With rev-vdW-DF2, we obtain for trigonal Cu<sub>3</sub>Al<sub>3</sub>SeS<sub>5</sub> (P31m) (remark: doubtful: it includes the strain energy of another functional's geometry) an E<sub>f</sub> of -0.75 eV/atom.
Calculations on Cu2HgSnTe4 (I-42m) with DFT-HSE06 yield a calculated band gap of 0.44 eV.
With SCAN, we obtain for hexagonal CsY<sub>2</sub>TlTe<sub>4</sub> (P-6m2) a directional harmonic mean hole mass ⟨1/m<sub>h</sub>*⟩⁻¹ of 0.707 m0.
With DFT-r2SCAN, we obtain for Cd5S3SeTe (R3m) an E<sub>f</sub> of -0.73 eV/atom.
Calculations on orthorhombic ordered Ba<sub>0.5</sub>Sr<sub>0.5</sub>Al<sub>2</sub>S<sub>2</sub>Se<sub>2</sub> (C222) (4 GPa) with DFT-PBEsol yield a minimum optical phonon frequency ω<sub>min</sub> at the Γ point (imaginary modes negative) of 27.21 cm-1.
Calculations on YPt2Zn3 (Imm2) with DFT-HSE06 yield a calculated band gap of 0.00 eV.
With DFT-r2SCAN, we obtain for rhombohedral BaGeF<sub>6</sub> (R-3) a mean atomic volume of 15.0 Å3/atom. As measured, BaGeF6 (R-3m) has a volume of 13.63 Å³/atom (diffraction).
With DFT (LDA), we obtain for PbHgZn2S4 (R3m) an effective mass of electrons of 0.64 m0.